Simulation summary

[r2SCAN+rVV10] Cs2NpPuSe4 (P2/m, #10): E_VBM − E_VBM(opposite spin) = 1.73 eV, spin splitting between the conduction band edges = 0.74 eV
[r2SCAN] Sc3Cu2In3 (P-62m, #189): Drude plasma frequency = 4.15 eV, root-mean-square Fermi velocity = 5.08 ×10⁵ m/s, bulk resistivity × electron mean free path = 14.9 ×10⁻¹⁶ Ω m², minimum plasma frequency = 3.19 eV, plasma frequency along the direction where it is highest = 5.60 eV, figure of merit ρλ along the optimal transport axis = 8.28 ×10⁻¹⁶ Ω m²
[r2SCAN] SrLa2Zn6 (P6/mmm, #191): modulus of rigidity (G) = 16.0 GPa, modulus of elasticity = 43.3 GPa, ν = 0.36, volumetric mass density = 6.00 g/cm3, bulk modulus (K) = 47.0 GPa, universal anisotropy index (5G_V/GR + KV/KR − 6) = 1.5
[r2SCAN] La5Al2Ge (I4/mcm) (remark: metallic, and in good metals electrons carry most of the heat): B/G ratio = 1.95, longitudinal sound velocity vL = 3.70 km/s, shear wave velocity = 2.04 km/s, average speed of sound = 2.28 km/s, Debye temperature (ΘD) = 218 K, κ_min = 0.45 W m-1 K-1
[r2SCAN] Sc5HfN6 (C2/m, #12): reflectance at 450 nm = 27 %, reflectance at 550 nm = 17 %, reflectance at 633 nm = 10 %, reflectance at 650 nm = 8 %
[r2SCAN] Na4PdIn3O8 (C2/m, #12): hole mass 26° off the ab-plane normal = 4.3 m₀, mh* along b = 12 m₀, hole effective mass along a direction 6° from [10−1] = 25 m₀
[r2SCAN+rVV10] FeC6O2N6H8 (C2/m, #12): Vzz(Fe) = 18.6 ×10²¹ V/m², asymmetry parameter of the electric field gradient at Fe = 0.11, Vzz(O) = -17.1 ×10²¹ V/m², asymmetry parameter of the electric field gradient at O = 0.77, O quadrupolar coupling constant CQ (absolute value) = 10.6 MHz, highest zero-field quadrupole resonance frequency of the O nuclei = 2.91 MHz
[r2SCAN+rVV10] GaSnO2Cl (P2_1/m, #11): ΔEf = -1.6 eV per atom
[r2SCAN] Rb2Hg(CO3)2 (C2/m, #12): electron effective mass along b = 0.32 m₀, effective mass of electrons at an angle of 7° to the normal of the ab plane = 2.1 m₀, electron m* at 7° relative to the a axis = 13 m₀
[r2SCAN] LaPt3Ga2 (P6/mmm, #191): average Bader charge of La = 1.70 e, average Bader charge of Pt = -0.95 e, average Bader charge of Ga = 0.57 e
[r2SCAN] TaNbNiRh (P4mm, #99): ε″ (interband, 3 eV) = 20, ε″ (interband, 5 eV) = 13
[r2SCAN] Pd3Ge (I4/mcm, #140): average interband ε₂ between 800 and 2500 nm = 49
[r2SCAN] SrCo2AsP (I4mm, #107): worst-axis resistivity scaling figure of merit ρ0 × λ = 35.2 ×10⁻¹⁶ Ω m², current spin polarisation P = 34 %
[r2SCAN+rVV10] K2SrThTe4 (P2/m): electron effective mass along b = 0.43 m₀, electron effective mass along [101] = 0.69 m₀, effective mass of electrons at an angle of 2° to [10−1] = 4.8 m₀
[r2SCAN+U] Mn(HSO4)2 (P2_1/c, #14): 11 component of the elastic stiffness tensor in Voigt notation = 52.9 GPa, 12 component of the elastic stiffness tensor in Voigt notation = 32.0 GPa, 13 component of the elastic stiffness tensor in Voigt notation = 13.4 GPa, 22 component of the elastic stiffness tensor in Voigt notation = 93.0 GPa, 23 component of the elastic stiffness tensor in Voigt notation = 27.1 GPa, 33 component of the elastic stiffness tensor in Voigt notation = 32.6 GPa
[r2SCAN+rVV10] K3BiP2S8 (P212121): Vzz(Bi) = -11.4 ×10²¹ V/m², asymmetry parameter of the electric field gradient at Bi = 0.62, Bi quadrupolar coupling constant CQ (absolute value) = 117 MHz, highest zero-field quadrupole resonance frequency of the Bi nuclei = 18.8 MHz
[r2SCAN+rVV10] Sr3P (Pnma, #62): density of electronic states at εF = 0.13 per eV per atom
[r2SCAN] In2ZrF11 (Ibam, #72): Vzz(In) = -6.18 ×10²¹ V/m², asymmetry parameter of the electric field gradient at In = 0.77, In quadrupolar coupling constant CQ (absolute value) = 115 MHz, highest zero-field quadrupole resonance frequency of the In nuclei = 18.3 MHz, Vzz(Zr) = 6.98 ×10²¹ V/m², asymmetry parameter of the electric field gradient at Zr = 0.62
[r2SCAN] Sc6Fe2Ga (Immm): Ga 4p orbital occupancy per atom = 2.9, mean energy of the filled gallium 4p states measured from the Fermi level = -1.91 eV
[r2SCAN] ZrFe2CP (Cmcm, #63): Zr 4d orbital occupancy per atom = 3.0, Fe 3d orbital occupancy per atom = 6.8, mean energy of the filled iron 3d states measured from the Fermi level = -2.92 eV, C 2p orbital occupancy per atom = 3.4, mean energy of the filled carbon 2p states measured from the Fermi level = -4.40 eV, P 3p orbital occupancy per atom = 3.8
[r2SCAN] CaC2 (R-3m, #166): cell volume per atom = 17 Å³ per atom [measured: CaC2 (P-1): volume = 16.32 Å³/atom (diffraction)]
[r2SCAN] Y3RhIrPtZn3 (P-6, #174): reflectance at 450 nm = 51 %, reflectance at 550 nm = 51 %, reflectance at 633 nm = 56 %, reflectance at 650 nm = 58 %
[r2SCAN+rVV10] Fr2TlYI6 (Fm-3m, #225): cell volume per atom = 50 Å³ per atom
[r2SCAN+rVV10] Sr3SbAs (P2_1/c, #14): formation energy relative to the convex hull = 34 meV/atom, cohesive energy per atom = 3.61 eV per atom, volumetric mass density = 4.35 g/cm3, formation energy E_f calculated with spin–orbit coupling (SOC) = -1.274 eV per atom